At the DFT-r2SCAN level, the (13-1) facet of V$_{5}$C$_{2}$ (C2/m) shows a work function of 3.70 eV.
According to DFT-r2SCAN, the (11-20) facet of LaMn$_{2}$Ni$_{3}$ (P6/mmm) has a work function of 3.72 eV.
According to DFT-r2SCAN, the (01-12) facet of Pt$_{3}$GaB (R32) has a work function of 5.04 eV.
At the DFT-r2SCAN level, the (101) surface of LiSc4Se5S (C2/m) shows a work function of 3.84 eV.
According to DFT-r2SCAN, the (112) facet of MnAl$_{3}$ (I4/mmm) has a work function of 4.25 eV.
According to DFT-r2SCAN, the (101) facet of Ba$_{4}$In$_{2}$O (I4$_{1}$/amd) has a work function of 2.12 eV.
At the DFT-r2SCAN level, the (110) facet of GdPb (P4/mmm) shows a work function of 3.29 eV.
At the DFT-r2SCAN level, the (100) facet of CN (Pnnm) shows a work function of 5.66 eV.
At the DFT-r2SCAN level, the (1-20) facet of Hf$_{7}$N$_{8}$ (P-1) shows a work function of 2.22 eV.
According to DFT-r2SCAN, the (10-12) surface of Y5Si3 (P63/mcm) has a work function of 3.39 eV. In experiments on Y5Si3 (P63/mcm), the work function is 3.5 eV.
At the DFT-r2SCAN level, the (11-22) facet of Hf$_{3}$Ti$_{2}$Al$_{3}$ (P6$_{3}$/mcm) shows a work function of 3.89 eV.
According to DFT-r2SCAN, the (010) facet of La$_{3}$Ir (Pnma) has a work function of 2.57 eV.
According to r2SCAN+rVV10, the (10-14) facet of HoAu$_{3}$Ga$_{7}$ (R-3c) has a work function of 4.45 eV.
At the DFT-r2SCAN level, the (11-20) facet of MnAl$_{2}$Si (P6$_{3}$/mmc) shows a work function of 4.44 eV.
According to DFT-r2SCAN, the (210) facet of L21 Co$_{2}$FeAl has a work function of 4.31 eV.
At the DFT-r2SCAN level, the (010) facet of PdCu$_{5}$Al$_{2}$ (Pbam) shows a work function of 4.50 eV.
At the DFT-r2SCAN level, the (021) facet of MgRh$_{2}$P (Cmcm) shows a work function of 4.45 eV.
According to DFT-r2SCAN, the (110) facet of Tb$_{6}$Ni$_{2}$Hg (Immm) (no spin) has a work function of 3.32 eV.
According to r2SCAN+rVV10, the (011) facet of Tm$_{2}$Hg (Pnma) has a work function of 3.58 eV.
At the DFT-r2SCAN level, the (0001) facet of KIr$_{2}$O$_{6}$ (P-31m) shows a work function of 3.82 eV.
According to DFT-r2SCAN, the (100) facet of LaTaN$_{3}$ (C2/m) has a work function of 2.87 eV.
At the DFT-r2SCAN level, the (210) facet of 3C-SrIrO$_{3}$ shows a work function of 4.62 eV. Experiment gives SrIrO3 (orthorhombic perovskite, Pnma) a work function of 5.3 eV (film, XPS secondary electron cut-off).
At the DFT-r2SCAN level, the (01-12) facet of Ti$_{3}$N$_{2}$ (R-3c) shows a work function of 3.11 eV.
According to DFT-r2SCAN, the (10-11) surface of YPd2In (P63/mmc) has a work function of 3.25 eV.